Calculated properties

TiMoSi(10$\bar{1}$0) surface [P$\bar{6}$2m, No. 189], 17.8 Å thin film | r²SCAN | density of states within about 0.2 eV of the Fermi level 0.736 states/eV per atom
GdCu$_2$Si$_2$ [I4/mmm, No. 139] | N12 | density of states within about 0.2 eV of the Fermi level 0.353 states/eV per atom | spin polarisation near the Fermi level -30.36 % | largest spin moment on one atom 6.686 μB; vs measured: ordered moment = 7.2 μB (polycrystal, for Gd, 2 K, neutron powder diffraction)
ScIBr [P2$_1$/m, No. 11] | HSE06+D3(BJ) | density of states within about 0.2 eV of the Fermi level 0.484 states/eV per atom
HfWN(11$\bar{2}$0) surface [P3m1, No. 156], 7.8 Å thin film | MS1 | density of states within about 0.2 eV of the Fermi level 0.574 states/eV per atom
Ta8Co [I4/mmm], (110) surface, 13.5 Å film | HSE06 | density of states within about 0.2 eV of the Fermi level 0.672 states/eV per atom
Ti$_4$RhAg, (110) film, ~8 Å thick | LDA (remark: doubtful: the cells may be in different spin or electronic states, so their differences needn't come from the stated change) | density of states within about 0.2 eV of the Fermi level 1.276 states/eV per atom
VPt$_4$Pd$_2$(001) surface [C2/m, No. 12], 12.2 Å thin film | PBEsol | density of states within about 0.2 eV of the Fermi level 1.217 states/eV per atom
Mn3Cu4Ge2 [P-62m], (10-10) surface, 12.0 Å film | HISS | density of states within about 0.2 eV of the Fermi level 0.259 states/eV per atom | spin polarisation near the Fermi level -25.04 % | largest spin moment on one atom 4.396 μB
Pt$_4$Ni$_5$(110) surface [C2/m, No. 12], 13.3 Å thin film | HSE06 | density of states within about 0.2 eV of the Fermi level 0.280 states/eV per atom | spin polarisation near the Fermi level -20.47 % | largest spin moment on one atom 1.396 μB
VNi$_3$(0001) surface [P6$_3$/mmc, No. 194], 8.2 Å thin film | r²SCAN+rVV10 | density of states within about 0.2 eV of the Fermi level 0.896 states/eV per atom
MoSi2-type Au$_2$Al [I4/mmm, No. 139] | vdW-DF | density of states within about 0.2 eV of the Fermi level 0.232 states/eV per atom | mean Fermi velocity 11.97 10⁵ m/s
Nb$_3$V$_4$Sn$_2$(11$\bar{2}$0) surface [P$\bar{3}$m1, No. 164], 6.7 Å thin film | HSE06 | density of states within about 0.2 eV of the Fermi level 0.612 states/eV per atom
Cu2Sn3 [R-3c], (0001) surface, 5.2 Å film | r²SCAN | density of states within about 0.2 eV of the Fermi level 0.424 states/eV per atom
UOs2 [P63/mmc], (10-10) surface, 4.7 Å film | r²SCAN | density of states within about 0.2 eV of the Fermi level 1.601 states/eV per atom
PtSi$_2$ [Pnnm, No. 58] | PBEsol | density of states within about 0.2 eV of the Fermi level 0.326 states/eV per atom
AuIn2 [Fm-3m], (311) surface, 5.9 Å film | MGGAC | density of states within about 0.2 eV of the Fermi level 0.548 states/eV per atom
CoCuAl [P2$_1$/m, No. 11] | r²SCAN+rVV10 | density of states within about 0.2 eV of the Fermi level 0.448 states/eV per atom | spin polarisation near the Fermi level -45.10 % | largest spin moment on one atom 1.778 μB
Ca$_2$NiC$_2$(010) surface [P$\bar{3}$m1, No. 164], 4.4 Å thin film | PBEsol | density of states within about 0.2 eV of the Fermi level 0.659 states/eV per atom
Sr$_2$AgZn(110) surface [P4/mmm, No. 123], 5.4 Å thin film | PBEsol | density of states within about 0.2 eV of the Fermi level 0.891 states/eV per atom
HfTaGe(001) surface [P4/nmm, No. 129], 14.8 Å thin film | r²SCAN | density of states within about 0.2 eV of the Fermi level 0.973 states/eV per atom
LaPdAg$_2$In$_4$ [R$\bar{3}$m, No. 166] | OFR2 | density of states within about 0.2 eV of the Fermi level 0.445 states/eV per atom
Ir2Cu3 [R-3m], (10-11) surface, 9.2 Å film | HSE06 | density of states within about 0.2 eV of the Fermi level 0.529 states/eV per atom
Fe$_2$Ir$_3$Zn(110) surface [P4/mmm, No. 123], 7.6 Å thin film | HSE06 | density of states within about 0.2 eV of the Fermi level 0.404 states/eV per atom | spin polarisation near the Fermi level -39.85 % | largest spin moment on one atom 3.563 μB
SrAgGe3 [I4mm] | r²SCAN | density of states within about 0.2 eV of the Fermi level 0.242 states/eV per atom
Ta$_5$Mo$_2$(100) surface [I4/mmm, No. 139], 8.1 Å thin film | PBEsol | density of states within about 0.2 eV of the Fermi level 0.997 states/eV per atom
FeCo3Ge [Cmcm], (001) surface, 7.9 Å film | HSE06 | density of states within about 0.2 eV of the Fermi level 0.238 states/eV per atom | spin polarisation near the Fermi level 17.48 % | largest spin moment on one atom 3.368 μB
GaN, (110) film, about 8 Å thick, with aluminum in place of the outermost gallium | PBEsol | density of states within about 0.2 eV of the Fermi level 0.057 states/eV per atom
cubic Mn$_2$FeGa(110) surface, 4.0 Å thin film | PBEsol | density of states within about 0.2 eV of the Fermi level 1.465 states/eV per atom | spin polarisation near the Fermi level -13.81 % | largest spin moment on one atom 2.885 μB
SrCo$_2$Sb$_2$(101) surface [I4/mmm, No. 139], 8.0 Å thin film | HSE06 | density of states within about 0.2 eV of the Fermi level 0.210 states/eV per atom | spin polarisation near the Fermi level 35.06 % | largest spin moment on one atom 1.991 μB
MgMnGe [P4/nmm], (100) surface, 5.7 Å film | LDA | density of states within about 0.2 eV of the Fermi level 0.686 states/eV per atom | spin polarisation near the Fermi level -4.70 % | largest spin moment on one atom 3.280 μB
Mg$_4$Pt$_3$ [R$\bar{3}$m, No. 166] | r²SCAN | density of states within about 0.2 eV of the Fermi level 0.302 states/eV per atom
MgPd$_3$P, (010) film, ~8 Å thick, indexed on the ordered crystal's axes | HSE06 | density of states within about 0.2 eV of the Fermi level 0.382 states/eV per atom